Relaxed structures from a DFT study of interstitial B in GaP (F-43m)

They can include metastable forms and reference structures, such as a clean host or a free molecule. Learned potentials proposed many of the starting structures, and made any amorphous part.

A periodic cell (BGa27P27, charge +3), relaxed in r2SCAN with forces of up to 0.12 eV/Å left:
55
Lattice="-8.178 0 8.178 0 8.178 8.178 -8.178 8.178 0" pbc="T T T"
Ga -2.642 2.678 0.05
Ga -5.529 5.531 0.037
Ga -0.08 0.075 0.086
Ga -2.62 0.101 2.617
Ga -0.056 2.671 2.632
Ga -5.455 2.745 2.743
Ga -8.137 5.431 2.721
Ga -5.456 8.136 2.731
Ga -2.752 5.472 2.752
P -4.084 4.083 4.089
P -6.807 6.787 4.09
P -9.522 9.547 4.127
Ga -10.657 5.448 5.436
Ga -5.443 5.437 5.447
Ga -8.155 8.141 5.438
Ga -5.539 0.054 5.546
Ga -8.137 2.705 5.455
Ga -2.738 2.742 5.455
Ga -0.032 5.529 5.533
Ga -2.718 8.134 5.462
Ga -5.469 10.644 5.471
P -6.8 4.072 6.805
P -4.083 6.788 6.81
P -12.246 9.526 6.809
P -9.522 12.246 6.805
P -9.511 6.845 6.856
P -6.86 9.48 6.866
Ga -5.45 2.707 8.141
Ga -8.143 5.44 8.145
Ga -2.714 5.434 8.139
Ga -5.435 8.14 8.156
Ga -10.914 8.192 8.2
Ga -8.194 10.905 8.197
P -9.541 4.157 9.54
P -12.261 6.811 9.536
P -6.854 6.847 9.517
P -9.546 9.539 9.55
P -4.128 9.55 9.524
P -12.223 12.209 9.482
P -6.802 12.248 9.526
P -14.955 9.548 9.563
P -9.556 14.941 9.563
Ga -5.431 5.448 10.653
Ga -8.198 8.195 10.918
Ga -10.905 10.886 10.911
P -12.238 9.475 12.25
P -9.479 12.209 12.233
P -9.528 6.806 12.262
P -6.802 9.525 12.252
P -14.797 12.372 12.423
P -12.378 14.811 12.387
B -13.2 13.253 13.184
P -12.425 12.382 14.797
P -9.558 9.55 14.965
P -15.079 15.077 15.085

A periodic cell (BGa27P27, charge +1), relaxed in r2SCAN with forces of up to 0.46 eV/Å left:
55
Lattice="-8.178 0 8.178 0 8.178 8.178 -8.178 8.178 0" pbc="T T T"
Ga -2.713 2.707 0.077
B -0.368 0.235 0.366
Ga -0.071 2.699 2.711
Ga -8.225 5.565 2.741
Ga -5.547 8.192 2.716
Ga -2.772 0.103 2.78
Ga -5.512 2.821 2.763
Ga -2.757 5.504 2.757
P -4.118 4.148 4.124
P -6.853 6.856 4.137
P -9.596 9.614 4.163
Ga -5.298 0.13 5.296
Ga -2.761 2.821 5.518
Ga -10.877 5.452 5.457
Ga -5.482 5.499 5.484
Ga -8.217 8.231 5.483
Ga -2.718 8.194 5.547
Ga -5.451 10.874 5.454
Ga -8.188 2.711 5.563
P -6.847 4.135 6.846
P -9.557 6.837 6.833
P -6.838 9.572 6.844
P -4.135 6.857 6.856
P -12.289 9.583 6.859
P -9.529 12.362 6.863
Ga -5.564 2.713 8.187
Ga -13.448 5.316 8.216
Ga -8.21 5.485 8.214
Ga -2.741 5.566 8.226
Ga -10.908 8.204 8.189
Ga -5.479 8.231 8.224
Ga -8.191 10.941 8.196
P -12.293 6.855 9.546
P -15.235 9.45 9.471
P -12.278 12.258 9.532
P -6.857 12.36 9.536
P -9.577 4.13 9.583
P -6.829 6.837 9.563
P -9.553 9.572 9.555
P -4.156 9.612 9.604
P -9.576 15.249 9.576
Ga -5.455 5.451 10.88
Ga -8.19 8.203 10.909
Ga -10.921 10.924 10.922
P -14.978 12.154 12.163
P -12.207 14.98 12.21
P -9.544 6.854 12.296
P -12.267 9.521 12.267
P -6.854 9.581 12.288
P -9.529 12.259 12.281
Ga -8.211 5.311 13.441
P -14.312 14.438 14.317
P -12.162 12.156 14.982
P -9.476 9.454 15.24
Ga -15.692 15.332 15.639

A periodic cell (BGa27P27, charge -1), relaxed in r2SCAN with forces of up to 0.24 eV/Å left:
55
Lattice="-8.178 0 8.178 0 8.178 8.178 -8.178 8.178 0" pbc="T T T"
Ga -0.185 2.512 2.638
Ga -5.448 2.725 2.73
Ga -8.186 5.468 2.729
Ga -2.742 5.458 2.735
Ga -10.895 8.164 2.731
P -4.073 4.072 4.103
P -6.795 6.808 4.078
P -9.564 9.456 4.175
Ga -5.442 5.455 5.436
Ga -5.447 10.876 5.438
Ga -10.858 5.434 5.498
Ga -8.142 8.098 5.503
Ga -13.624 8.163 5.461
Ga -10.885 10.91 5.473
Ga -8.173 13.658 5.494
P -6.793 4.039 6.748
P -4.08 6.808 6.814
P -12.179 9.454 6.795
P -6.809 9.526 6.83
P -9.521 12.281 6.834
P -9.452 6.716 6.903
Ga -5.538 2.509 7.997
Ga -2.759 10.894 8.142
Ga -13.628 5.468 8.17
Ga -10.85 8.096 8.214
Ga -5.444 8.17 8.179
Ga -8.17 10.898 8.187
Ga -10.862 13.655 8.185
Ga -8.062 5.288 8.294
Ga -16.19 8.422 8.349
P -9.526 9.525 9.548
P -6.809 12.268 9.546
P -9.487 15.054 9.529
P -9.61 4.042 9.561
P -12.279 6.809 9.56
P -6.793 6.821 9.563
P -4.088 9.527 9.553
B -14.913 9.601 9.622
P -12.277 12.216 9.55
P -14.364 11.378 10.173
Ga -13.759 8.272 10.774
Ga -8.177 8.169 10.911
Ga -10.916 10.878 10.909
Ga -13.573 13.741 10.963
P -12.288 9.502 12.244
P -9.554 12.265 12.247
P -9.543 6.81 12.277
P -6.803 9.525 12.269
P -14.987 12.217 12.26
P -12.206 15.009 12.326
Ga -10.912 8.195 13.624
Ga -8.212 10.893 13.599
P -9.528 9.536 15.007
P -12.29 12.265 14.978
P -15.005 15.056 15.048

A periodic cell (BGa27P27, charge -3), relaxed in r2SCAN with forces of up to 0.12 eV/Å left:
55
Lattice="-8.178 0 8.178 0 8.178 8.178 -8.178 8.178 0" pbc="T T T"
Ga -2.709 2.726 0.027
Ga -8.164 8.176 0.277
Ga -5.485 2.723 2.773
Ga -5.719 8.118 2.782
Ga -10.934 8.159 2.786
P -9.376 9.532 3.928
P -4.076 4.106 4.073
P -6.919 6.715 4.205
Ga -2.439 2.825 5.164
Ga -5.476 10.9 5.445
Ga -8.224 2.709 5.533
Ga -5.471 5.446 5.462
Ga -10.949 5.487 5.523
Ga -8.281 8.139 5.51
Ga -2.735 8.196 5.47
Ga -13.673 8.326 5.698
P -11.935 9.727 6.441
P -6.867 4.165 6.809
P -4.117 6.819 6.835
P -6.865 9.538 6.83
P -9.517 12.299 6.786
P -9.702 6.906 6.93
Ga -5.06 3.066 7.744
Ga -8.259 5.518 8.172
Ga -2.728 5.462 8.182
Ga -5.486 8.197 8.204
Ga -8.256 10.886 8.197
Ga -5.497 13.615 8.228
Ga -11.398 8.428 8.356
P -13.786 9.255 8.421
P -12.259 12.344 9.549
P -9.475 4.044 9.571
P -6.857 6.84 9.571
P -9.652 9.549 9.568
P -4.108 9.544 9.579
P -6.88 12.232 9.578
P -9.627 14.922 9.602
P -12.347 6.723 9.677
B -15.114 9.228 9.733
Ga -16.072 10.732 10.662
Ga -10.886 5.416 10.881
Ga -5.457 5.5 10.941
Ga -8.239 8.209 10.934
Ga -11.007 10.891 10.941
Ga -8.264 13.576 10.971
P -15.003 12.245 12.224
P -9.55 6.793 12.293
P -12.355 9.465 12.27
P -6.856 9.549 12.336
P -9.631 12.23 12.345
P -12.336 15.046 12.36
Ga -16.288 13.637 13.652
P -12.308 12.239 15.04
P -9.527 9.469 15.087
P -15.041 14.992 15.067

A periodic cell (BGa27P27, charge -2, atomic moments summing to 0.5 μB), relaxed in r2SCAN with forces of up to 0.33 eV/Å left:
55
Lattice="-8.178 0 8.178 0 8.178 8.178 -8.178 8.178 0" pbc="T T T"
Ga -2.72 2.741 0.023
Ga -5.48 5.5 0.027
Ga -8.254 8.171 0.278
Ga -5.473 2.744 2.748
Ga -5.7 8.204 2.761
P -9.454 9.535 3.987
P -4.08 4.11 4.075
P -6.882 6.742 4.164
Ga -2.564 2.751 5.269
Ga -8.199 2.688 5.535
Ga -5.467 5.447 5.454
Ga -10.942 5.452 5.491
Ga -8.23 8.167 5.466
Ga -2.749 8.2 5.463
Ga -13.652 8.235 5.564
P -12.055 9.634 6.602
P -6.826 4.126 6.819
P -4.118 6.817 6.827
P -6.849 9.551 6.82
P -9.544 12.282 6.789
P -9.581 6.822 6.857
Ga -5.105 3.019 7.916
Ga -2.744 5.446 8.168
Ga -8.2 5.461 8.203
Ga -10.997 8.23 8.191
Ga -5.479 8.197 8.19
Ga -8.211 10.925 8.185
P -13.938 9.212 8.556
P -9.518 4.078 9.575
P -6.836 6.833 9.568
P -12.319 6.858 9.598
P -4.11 9.547 9.563
P -9.578 9.558 9.557
P -12.234 12.344 9.592
P -6.849 12.278 9.564
P -9.66 14.898 9.601
B -15.31 9.266 9.788
Ga -16.196 10.787 10.75
Ga -10.925 5.474 10.864
Ga -5.473 5.48 10.945
Ga -8.211 8.199 10.935
Ga -10.966 10.881 10.935
Ga -10.937 16.344 10.944
Ga -8.25 13.593 10.957
P -15.029 12.265 12.246
P -9.56 6.816 12.286
P -12.351 9.505 12.266
P -6.83 9.551 12.305
P -9.586 12.215 12.337
P -12.311 15.015 12.327
Ga -13.657 10.93 13.624
Ga -16.318 13.656 13.663
P -12.306 12.266 15.035
P -9.55 9.486 15.075
P -15.056 15.048 15.069

A periodic cell (BGa27P27, atomic moments summing to 0.5 μB), relaxed in r2SCAN with forces of up to 0.33 eV/Å left:
55
Lattice="-8.178 0 8.178 0 8.178 8.178 -8.178 8.178 0" pbc="T T T"
Ga -0.138 2.645 2.674
Ga -5.449 2.73 2.728
Ga -8.18 5.452 2.736
Ga -2.727 5.456 2.739
P -4.08 4.082 4.099
P -6.812 6.802 4.094
P -9.563 9.491 4.126
Ga -5.438 5.457 5.452
Ga -8.158 8.149 5.473
Ga -10.896 10.911 5.459
Ga -5.441 10.884 5.462
Ga -8.197 13.678 5.529
P -6.83 4.086 6.787
P -9.529 6.789 6.828
P -4.073 6.811 6.819
P -12.23 9.492 6.794
P -6.811 9.528 6.826
P -9.523 12.265 6.834
Ga -5.5 2.649 8.042
Ga -8.162 5.431 8.193
Ga -13.621 5.452 8.176
Ga -10.884 8.15 8.199
Ga -5.444 8.168 8.178
Ga -8.163 10.897 8.192
Ga -2.742 10.889 8.161
Ga -10.826 13.678 8.161
Ga -16.213 8.345 8.323
P -9.568 4.086 9.524
P -12.262 6.802 9.544
P -6.817 6.814 9.541
P -9.528 9.528 9.545
P -12.235 12.258 9.504
P -6.81 12.27 9.547
P -9.482 15.039 9.545
B -14.963 9.517 9.574
P -4.092 9.53 9.551
P -14.111 10.928 10.426
Ga -13.729 8.182 10.805
Ga -5.454 5.484 10.903
Ga -8.178 8.17 10.914
Ga -10.893 10.884 10.915
Ga -10.908 16.337 10.9
P -9.538 6.81 12.282
P -12.274 9.495 12.26
P -6.805 9.532 12.264
P -15.032 12.257 12.298
P -9.546 12.262 12.264
P -12.263 14.986 12.271
Ga -10.893 8.186 13.64
Ga -8.195 10.889 13.616
Ga -10.901 13.622 13.632
Ga -13.634 16.338 13.627
P -9.514 9.538 15.022
P -12.27 12.263 14.987
P -14.989 15.038 15.052

A periodic cell (BGa27P27, charge +2, atomic moments summing to 0.5 μB), relaxed in r2SCAN:
55
Lattice="-8.178 0 8.178 0 8.178 8.178 -8.178 8.178 0" pbc="T T T"
Ga -0.043 0.04 0.048
Ga -5.504 5.503 0.026
Ga -2.661 0.023 2.665
Ga -5.449 2.735 2.733
Ga -8.149 5.44 2.716
Ga -2.73 5.456 2.731
Ga -5.452 8.15 2.722
P -4.08 4.085 4.082
P -6.805 6.794 4.085
P -9.53 9.537 4.112
Ga -2.731 2.735 5.449
Ga -5.443 5.439 5.444
Ga -10.701 5.457 5.443
Ga -8.161 8.154 5.434
Ga -5.513 0.047 5.518
Ga -8.149 2.71 5.451
Ga -0.027 5.503 5.509
Ga -2.716 8.149 5.455
Ga -5.467 10.682 5.469
P -6.803 4.077 6.807
P -9.511 6.842 6.849
P -4.08 6.794 6.808
P -12.247 9.534 6.81
P -9.532 12.251 6.807
P -6.853 9.489 6.859
Ga -5.447 2.711 8.15
Ga -8.157 5.433 8.16
Ga -2.712 5.441 8.15
Ga -10.916 8.187 8.196
Ga -5.43 8.151 8.165
Ga -8.189 10.913 8.193
P -9.534 4.112 9.537
P -12.262 6.806 9.54
P -6.846 6.842 9.517
P -14.963 9.539 9.547
P -9.542 9.54 9.545
P -4.109 9.538 9.534
P -12.235 12.228 9.497
P -6.803 12.254 9.535
P -9.539 14.958 9.543
Ga -5.439 5.455 10.703
Ga -8.194 8.19 10.918
Ga -16.353 10.864 10.866
Ga -10.902 10.895 10.904
P -12.241 9.495 12.248
P -9.495 12.228 12.241
P -9.535 6.805 12.263
P -6.806 9.533 12.253
P -14.841 12.354 12.405
P -12.38 14.852 12.392
B -13.271 13.309 13.26
P -12.394 12.354 14.844
P -9.544 9.54 14.969
P -15.041 15.042 15.044
Ga -10.867 10.869 16.352

A periodic cell (BGa27P27, charge +2, atomic moments summing to 0.6 μB), relaxed in r2SCAN with forces of up to 0.17 eV/Å left:
55
Lattice="-8.178 0 8.178 0 8.178 8.178 -8.178 8.178 0" pbc="T T T"
Ga -0.032 0.026 0.035
Ga -2.714 2.708 0.017
Ga -5.445 5.441 0.123
Ga -2.695 0.026 2.699
Ga -5.449 2.736 2.738
Ga -0.019 2.706 2.712
Ga -2.742 5.444 2.739
Ga -8.166 5.455 2.741
Ga -5.459 8.166 2.744
P -4.094 4.087 4.096
P -6.811 6.807 4.099
P -9.539 9.537 4.113
Ga -5.454 0.137 5.455
Ga -8.17 2.735 5.459
Ga -2.739 2.735 5.45
Ga -10.78 5.44 5.463
Ga -5.454 5.448 5.456
Ga -0.14 5.446 5.454
Ga -8.165 8.167 5.451
Ga -2.741 8.168 5.461
Ga -5.447 10.79 5.46
P -6.813 4.087 6.815
P -9.522 6.835 6.838
P -4.095 6.808 6.814
P -6.832 9.523 6.836
P -12.243 9.559 6.844
P -9.568 12.242 6.841
Ga -5.458 2.735 8.17
Ga -8.168 5.444 8.168
Ga -2.74 5.456 8.17
Ga -10.897 8.182 8.189
Ga -5.447 8.168 8.168
Ga -8.18 10.903 8.183
P -9.541 4.109 9.545
P -6.838 6.836 9.523
P -14.973 9.537 9.548
P -9.542 9.547 9.543
P -4.109 9.536 9.545
P -12.247 12.243 9.52
P -9.54 14.971 9.546
P -12.249 6.835 9.563
P -6.833 12.247 9.565
Ga -5.455 5.446 10.774
Ga -8.189 8.184 10.898
Ga -10.902 10.903 10.905
P -9.566 6.837 12.247
P -6.841 9.559 12.244
P -12.25 9.522 12.252
P -9.519 12.245 12.251
P -14.892 12.36 12.377
P -12.373 14.864 12.382
B -13.662 13.724 13.601
P -12.349 12.343 14.911
P -14.887 14.865 14.887
P -9.542 9.536 14.978

A periodic cell (BGa27P27, charge +2, atomic moments summing to 0.6 μB), relaxed in r2SCAN with forces of up to 0.27 eV/Å left:
55
Lattice="-8.178 0 8.178 0 8.178 8.178 -8.178 8.178 0" pbc="T T T"
Ga -0.051 0.041 0.086
Ga -5.425 5.423 0.079
Ga -2.684 0.107 2.584
Ga -5.365 2.792 2.594
Ga -8.181 5.476 2.743
P -4.098 4.098 4.064
P -6.821 6.835 4.082
P -9.561 9.565 4.055
Ga -2.713 2.77 5.403
Ga -5.449 5.478 5.418
Ga -8.187 8.216 5.411
Ga -8.176 2.743 5.505
Ga -10.949 5.512 5.466
Ga -13.666 8.229 6.167
P -6.783 4.095 6.791
P -4.086 6.83 6.774
P -9.561 6.865 6.779
P -6.833 9.576 6.769
P -9.542 12.3 6.783
P -12.155 9.676 6.973
Ga -8.221 5.44 8.097
Ga -2.731 5.488 8.138
Ga -5.465 8.201 8.093
Ga -8.178 10.936 8.132
Ga -10.858 8.168 8.244
Ga -5.473 2.801 8.252
P -6.848 6.815 9.415
P -4.078 9.579 9.414
P -9.55 4.109 9.503
P -9.527 9.6 9.539
P -12.231 12.305 9.542
P -6.852 12.271 9.547
P -9.556 14.984 9.546
P -12.261 6.83 9.564
P -14.991 9.565 9.563
Ga -5.546 5.426 10.764
Ga -8.239 8.107 10.774
Ga -8.198 2.76 10.881
Ga -10.895 5.454 10.893
Ga -13.631 8.197 10.914
Ga -10.911 10.925 10.92
P -12.341 15.083 12.036
P -6.74 9.474 12.097
P -9.542 6.836 12.245
P -15.002 12.302 12.232
B -5.449 8.191 12.278
P -12.274 9.568 12.26
P -9.549 12.287 12.276
Ga -8.185 5.477 13.586
Ga -10.913 8.2 13.598
Ga -13.648 10.936 13.593
P -9.526 9.524 14.972
P -12.303 12.306 14.962
P -15.103 14.908 15.175
Ga -10.879 10.958 16.271

A periodic cell (BGa27P27, charge +1), relaxed in r2SCAN with forces of up to 0.16 eV/Å left:
55
Lattice="-8.178 0 8.178 0 8.178 8.178 -8.178 8.178 0" pbc="T T T"
Ga -2.71 2.694 0.042
Ga -5.431 5.415 0.046
Ga -0.019 2.745 2.734
Ga -8.205 5.479 2.729
Ga -2.768 5.468 2.714
Ga -5.483 8.198 2.73
P -4.122 4.11 4.083
P -6.845 6.836 4.088
P -9.565 9.555 4.098
Ga -2.761 2.753 5.436
Ga -5.483 5.477 5.444
Ga -5.473 0.181 5.466
Ga -8.218 2.763 5.456
Ga -10.885 5.417 5.505
Ga -0.199 5.463 5.466
Ga -8.201 8.196 5.45
Ga -2.771 8.213 5.458
Ga -5.431 10.885 5.496
P -6.843 4.112 6.807
P -9.567 6.841 6.814
P -4.124 6.836 6.809
P -12.263 9.592 6.845
P -6.851 9.565 6.811
P -9.607 12.255 6.845
Ga -5.494 2.755 8.169
Ga -8.212 5.467 8.162
Ga -2.764 5.486 8.167
Ga -10.923 8.191 8.187
Ga -5.476 8.213 8.159
Ga -0.028 8.193 8.187
Ga -8.201 10.92 8.186
P -12.298 6.843 9.541
P -6.858 6.856 9.505
P -15.01 9.557 9.543
P -9.563 9.554 9.548
P -12.264 12.257 9.502
P -6.854 12.287 9.545
P -9.566 15.004 9.538
P -9.553 4.117 9.555
P -4.122 9.541 9.557
Ga -5.467 5.462 10.733
Ga -8.201 8.195 10.908
Ga -2.739 8.19 10.899
Ga -10.924 10.92 10.909
Ga -5.478 10.935 10.891
P -9.605 6.856 12.25
P -6.864 9.594 12.249
P -12.294 9.561 12.257
P -9.567 12.288 12.258
P -14.914 12.41 12.376
P -12.42 14.871 12.389
B -13.902 13.902 13.373
P -14.902 14.867 14.869
P -9.551 9.542 14.987
P -12.247 12.236 15.041

A periodic cell (BGa27P27, atomic moments summing to 0.5 μB), relaxed in r2SCAN with forces of up to 0.12 eV/Å left:
55
Lattice="-8.178 0 8.178 0 8.178 8.178 -8.178 8.178 0" pbc="T T T"
Ga -2.673 2.679 0.024
Ga -5.408 5.413 0.01
B -8.647 8.674 2.254
Ga -5.441 2.724 2.729
Ga -2.719 5.447 2.727
Ga -8.124 5.427 2.759
Ga -5.422 8.119 2.758
P -9.399 9.389 3.952
P -4.045 4.051 4.091
P -6.741 6.742 4.142
Ga -8.153 2.73 5.438
Ga -13.613 8.171 5.449
Ga -2.719 8.161 5.442
Ga -10.856 10.855 5.441
Ga -10.871 5.423 5.468
Ga -5.385 5.392 5.494
Ga -8.119 8.119 5.466
Ga -5.416 10.872 5.467
P -6.791 4.053 6.834
P -9.522 6.802 6.818
P -4.045 6.8 6.837
P -12.247 9.529 6.819
P -6.798 9.524 6.815
P -9.515 12.253 6.815
Ga -8.153 5.448 8.164
Ga -10.889 8.166 8.175
Ga -5.44 8.159 8.166
Ga -13.628 10.855 8.213
Ga -8.159 10.893 8.175
Ga -10.836 13.65 8.227
P -9.531 4.109 9.528
P -12.245 6.799 9.538
P -6.795 6.799 9.543
P -9.523 9.527 9.539
P -4.102 9.536 9.533
P -12.244 12.252 9.543
P -6.795 12.251 9.541
P -15.124 9.383 9.664
P -9.394 15.128 9.665
Ga -8.139 2.873 10.917
Ga -2.87 8.144 10.924
Ga -8.162 8.168 10.9
Ga -10.889 10.891 10.904
Ga -13.611 13.615 10.9
P -9.523 6.8 12.264
P -12.25 9.522 12.261
P -6.796 9.528 12.265
P -14.933 12.286 12.31
P -9.524 12.253 12.262
P -12.286 14.938 12.312
Ga -16.341 13.623 13.626
P -9.522 9.532 14.954
P -12.219 12.222 15.011
P -14.918 14.932 14.953
Ga -8.132 8.135 16.183

A periodic cell (BGa27P27, atomic moments summing to 0.5 μB), relaxed in r2SCAN with forces of up to 0.30 eV/Å left:
55
Lattice="-8.178 0 8.178 0 8.178 8.178 -8.178 8.178 0" pbc="T T T"
Ga -2.707 2.709 0.064
B -0.295 0.255 0.368
Ga -0.031 2.681 2.696
Ga -5.523 2.841 2.748
Ga -8.227 5.585 2.735
Ga -5.523 8.203 2.706
Ga -2.789 0.097 2.811
P -4.109 4.142 4.122
P -6.831 6.861 4.135
P -9.579 9.612 4.154
Ga -5.342 0.123 5.346
Ga -2.756 2.786 5.52
Ga -10.894 5.457 5.46
Ga -5.462 5.5 5.49
Ga -8.205 8.231 5.483
Ga -8.182 2.719 5.561
Ga -2.66 8.186 5.566
P -9.556 6.839 6.835
P -6.82 9.579 6.836
P -9.529 12.339 6.82
P -6.831 4.136 6.855
P -4.106 6.859 6.859
P -12.294 9.581 6.858
Ga -8.009 15.03 7.417
Ga -5.544 2.712 8.205
Ga -13.497 5.378 8.166
Ga -8.202 5.489 8.217
Ga -2.678 5.572 8.216
Ga -10.915 8.207 8.193
Ga -5.462 8.234 8.222
Ga -8.195 10.948 8.18
P -12.29 6.843 9.541
P -15.205 9.444 9.455
P -12.255 12.276 9.527
P -6.866 12.381 9.518
P -9.56 4.119 9.583
P -6.814 6.839 9.566
P -9.554 9.582 9.553
P -4.151 9.621 9.61
P -9.57 15.291 9.591
Ga -10.926 5.498 10.924
Ga -8.186 8.209 10.906
Ga -10.923 10.93 10.932
Ga -13.613 13.628 10.888
P -14.951 12.14 12.147
P -12.231 14.994 12.241
P -9.527 6.837 12.284
P -12.239 9.505 12.287
P -6.849 9.594 12.282
P -9.527 12.276 12.282
Ga -8.166 5.298 13.424
Ga -13.601 10.884 13.629
P -14.398 14.551 14.402
P -12.172 12.178 14.999
P -9.438 9.469 15.256

A periodic cell (BGa27P27, charge -1), relaxed in r2SCAN with forces of up to 0.16 eV/Å left:
55
Lattice="-8.178 0 8.178 0 8.178 8.178 -8.178 8.178 0" pbc="T T T"
Ga -5.438 2.767 2.683
Ga -2.789 5.235 2.729
Ga -8.169 10.824 2.689
P -4.106 3.993 4.128
P -6.793 6.81 4.064
P -9.552 9.505 4.091
Ga -8.174 2.766 5.42
Ga -5.437 5.428 5.422
Ga -8.179 8.141 5.442
Ga -5.42 10.827 5.439
Ga -10.903 5.469 5.465
Ga -13.546 8.241 5.488
Ga -10.956 10.805 5.508
P -9.575 12.341 6.692
P -6.73 3.994 6.754
P -9.446 6.719 6.818
P -4.098 6.85 6.758
P -6.836 9.523 6.816
P -12.102 9.382 6.938
Ga -8.174 11.063 8.033
Ga -8.131 5.233 8.071
Ga -13.57 5.472 8.132
Ga -2.738 5.484 8.12
Ga -13.53 10.805 8.082
Ga -2.738 10.784 8.118
Ga -5.573 8.094 8.233
Ga -10.115 7.592 8.916
P -9.78 9.925 9.26
P -9.556 3.95 9.482
P -14.944 9.505 9.487
P -4.135 9.482 9.52
P -12.343 12.341 9.463
P -6.794 12.305 9.484
P -9.541 15.004 9.496
P -6.992 6.575 9.585
P -12.214 6.721 9.588
B -8.649 7.06 10.382
Ga -8.286 9.001 10.751
Ga -13.59 8.141 10.858
Ga -2.74 8.157 10.896
Ga -11.003 11.065 10.864
Ga -13.662 13.601 10.913
Ga -8.171 13.655 10.864
P -9.451 6.577 12.04
P -12.22 9.525 12.201
P -14.966 12.168 12.249
P -9.549 12.306 12.241
P -6.749 9.651 12.285
P -12.288 14.979 12.262
Ga -10.802 8.098 13.462
Ga -16.301 13.602 13.552
P -9.512 9.481 14.903
P -14.952 14.981 14.924
P -12.249 12.216 14.967
Ga -16.316 16.334 16.3

A periodic cell (BGa27P27, charge -1), relaxed in r2SCAN with forces of up to 0.14 eV/Å left:
55
Lattice="-8.178 0 8.178 0 8.178 8.178 -8.178 8.178 0" pbc="T T T"
Ga -7.533 7.505 0.65
B -6.247 6.225 1.954
Ga -5.471 2.771 2.723
Ga -2.796 5.451 2.728
P -6.733 6.706 3.857
P -4.073 4.05 4.12
P -9.557 9.537 4.067
Ga -5.466 5.449 5.397
Ga -8.161 8.141 5.376
Ga -10.888 10.878 5.476
P -6.845 4.114 6.782
P -9.567 6.848 6.798
P -4.123 6.826 6.783
P -12.294 9.538 6.808
P -6.848 9.554 6.794
P -9.549 12.284 6.815
Ga -5.476 2.762 8.136
Ga -2.773 5.459 8.147
Ga -8.214 5.466 8.152
Ga -10.993 8.135 8.211
Ga -5.477 8.194 8.152
Ga -8.146 10.982 8.223
P -9.586 4.119 9.525
P -6.846 6.828 9.518
P -9.571 9.551 9.514
P -4.13 9.563 9.524
P -12.292 12.268 9.53
P -12.519 6.7 9.64
P -14.99 9.629 9.554
P -6.728 12.485 9.635
P -9.642 14.946 9.591
Ga -8.229 2.765 10.888
Ga -5.483 5.466 10.878
Ga -8.213 8.194 10.888
Ga -2.781 8.207 10.89
Ga -10.922 10.915 10.891
Ga -13.561 8.455 10.982
Ga -8.45 13.529 10.998
P -9.581 6.828 12.245
P -6.841 9.557 12.241
P -15.009 12.268 12.248
P -12.29 14.995 12.247
P -12.164 9.6 12.374
P -9.616 12.154 12.386
Ga -8.214 5.458 13.591
Ga -5.468 8.202 13.586
Ga -13.648 10.912 13.617
Ga -10.921 13.642 13.619
Ga -10.802 8.219 13.743
Ga -8.216 10.793 13.73
P -12.15 12.147 14.924
P -14.942 14.935 14.903
P -9.343 9.354 15.2
Ga -13.529 13.522 16.094
Ga -10.809 10.792 16.331

A periodic cell (BGa27P27, charge +1), relaxed in r2SCAN:
55
Lattice="-8.178 0 8.178 0 8.178 8.178 -8.178 8.178 0" pbc="T T T"
B -8.43 8.444 2.455
Ga -5.446 2.724 2.725
Ga -8.108 5.41 2.771
Ga -5.386 8.107 2.783
P -9.396 9.38 3.958
P -4.055 4.056 4.081
P -6.735 6.742 4.144
Ga -8.154 2.731 5.431
Ga -10.88 5.433 5.459
Ga -5.379 5.385 5.503
Ga -8.097 8.106 5.495
Ga -10.889 10.885 5.459
Ga -5.426 10.877 5.46
P -6.801 4.057 6.829
P -9.529 6.806 6.812
P -4.047 6.811 6.834
P -12.248 9.52 6.812
P -6.803 9.538 6.821
P -9.514 12.254 6.813
Ga -10.881 2.711 8.18
Ga -13.603 5.432 8.181
Ga -8.156 5.454 8.163
Ga -10.888 8.169 8.177
Ga -5.449 8.16 8.167
Ga -13.601 10.884 8.176
Ga -8.169 10.896 8.182
Ga -10.873 13.617 8.194
P -9.538 4.107 9.519
P -12.249 6.802 9.532
P -6.803 6.804 9.538
P -9.526 9.526 9.537
P -4.101 9.544 9.519
P -6.796 12.256 9.532
P -12.249 12.252 9.551
P -9.408 15.113 9.649
P -15.102 9.378 9.664
Ga -8.145 2.878 10.914
Ga -10.898 5.449 10.902
Ga -8.165 8.171 10.899
Ga -2.881 8.153 10.919
Ga -10.881 10.893 10.897
Ga -13.622 13.624 10.892
P -9.526 6.801 12.256
P -12.241 9.536 12.263
P -6.801 9.532 12.258
P -14.942 12.283 12.301
P -9.529 12.26 12.261
P -12.287 14.947 12.298
Ga -8.172 5.448 13.619
Ga -10.89 8.161 13.614
Ga -5.444 8.178 13.618
P -9.538 9.551 14.956
P -12.243 12.243 14.995
P -14.941 14.947 14.953
Ga -8.141 8.156 16.176

A periodic cell (BGa27P27, charge -1), relaxed in r2SCAN with forces of up to 0.16 eV/Å left:
55
Lattice="-8.178 0 8.178 0 8.178 8.178 -8.178 8.178 0" pbc="T T T"
Ga -2.043 2.034 0.655
B -8.934 8.921 1.944
Ga -8.155 5.481 2.726
Ga -5.479 8.164 2.724
P -9.421 9.421 3.856
P -4.072 4.073 4.068
P -6.76 6.767 4.117
Ga -13.62 8.176 5.445
Ga -8.151 8.167 5.396
Ga -10.856 10.85 5.375
Ga -5.405 5.416 5.473
P -6.813 4.08 6.808
P -9.537 6.837 6.781
P -4.07 6.819 6.821
P -6.814 9.548 6.785
P -12.261 9.558 6.799
P -9.548 12.263 6.798
Ga -8.174 5.482 8.137
Ga -10.905 8.184 8.159
Ga -5.473 8.174 8.153
Ga -13.689 10.848 8.203
Ga -8.171 10.91 8.158
Ga -10.843 13.694 8.222
P -12.275 6.829 9.523
P -6.812 6.805 9.536
P -9.539 9.544 9.526
P -12.268 12.263 9.513
P -6.819 12.274 9.526
P -9.5 4.16 9.556
P -15.207 9.417 9.644
P -4.154 9.477 9.593
P -9.419 15.194 9.642
Ga -10.921 5.474 10.886
Ga -8.179 8.18 10.889
Ga -10.908 10.911 10.892
Ga -5.472 10.918 10.892
Ga -13.618 13.628 10.895
Ga -8.072 2.989 10.99
Ga -2.962 8.067 11.008
P -12.273 9.542 12.246
P -9.535 12.276 12.241
P -9.531 6.803 12.253
P -6.809 9.535 12.252
P -14.859 12.319 12.382
P -12.311 14.867 12.39
Ga -10.914 8.171 13.596
Ga -8.166 10.921 13.588
Ga -16.348 13.628 13.625
Ga -13.49 10.937 13.744
Ga -10.908 13.511 13.736
P -9.461 9.473 14.902
P -14.847 14.862 14.932
P -12.033 12.069 15.201
Ga -8.051 8.063 16.099
Ga -13.499 13.502 16.331
